{"compound": "tetragonal Ag2Au", "space_group": "I4/mmm", "system": "+3% isotropic strain within the (001) plane", "method": "EAM (force field)", "mean atomic volume [Å³ per atom]": 17}
{"compound": "orthorhombic AgNbWAl9", "space_group": "Fmm2", "method": "HSE06", "mean atomic volume [Å³ per atom]": 16}
{"compound": "monoclinic As2SSe2", "space_group": "C2/m", "method": "rVV10", "mean atomic volume [Å³ per atom]": 24}
{"compound": "orthorhombic Ta2WRu3", "space_group": "Amm2", "method": "PBEsol", "mean atomic volume [Å³ per atom]": 15}
{"compound": "cubic Nb3WO8", "space_group": "Pm-3m", "system": "under uniaxial strain of +0.8% in the [111] direction", "method": "SevenNet-l3i5 (machine-learned potential)", "mean atomic volume [Å³ per atom]": 11}
{"compound": "monoclinic Au2Te2Se", "space_group": "C2/m", "method": "optB88-vdW", "mean atomic volume [Å³ per atom]": 25}
{"compound": "tetragonal BaHfN2", "space_group": "P4/nmm", "method": "PBEsol", "mean atomic volume [Å³ per atom]": 18}
{"compound": "Pt3Li2", "space_group": "P-3m1", "method": "LDA", "mean atomic volume [Å³ per atom]": 14}
{"compound": "8H-SiC", "method": "Tersoff (force field)", "mean atomic volume [Å³ per atom]": 10, "lab value": "volume = 10.34 Å³/atom (8-layer polytype, diffraction)"}
{"compound": "hexagonal KAs4O6Cl", "space_group": "P6/mmm", "method": "HSE06", "mean atomic volume [Å³ per atom]": 18, "lab value": "volume = 17.68 Å³/atom (diffraction)"}
{"compound": "tetragonal VTa2", "space_group": "I4/mmm", "method": "r2SCAN+SOC", "mean atomic volume [Å³ per atom]": 16}
{"compound": "half-Heusler MgAuSn", "space_group": "F-43m", "method": "AM05+SOC", "mean atomic volume [Å³ per atom]": 22, "lab value": "volume = 21.95 Å³/atom (diffraction)"}
{"compound": "tetragonal LiLa2CuO2Se2", "space_group": "P-4m2", "method": "r2SCAN+D3(BJ)-ATM", "mean atomic volume [Å³ per atom]": 18}
{"compound": "orthorhombic MgZn3S2Te2", "space_group": "Amm2", "method": "r²SCAN", "mean atomic volume [Å³ per atom]": 25}
{"compound": "rhombohedral Y3Ge2", "space_group": "R-3m", "method": "optB88-vdW", "mean atomic volume [Å³ per atom]": 29}
{"compound": "hexagonal AgAlO2", "space_group": "P63/mmc", "system": "-1.5% isotropic strain within the (11-20) plane", "method": "PBEsol", "mean atomic volume [Å³ per atom]": 11, "lab value": "unstrained AgAlO2 (P63/mmc): volume = 11.09 Å³/atom (diffraction)"}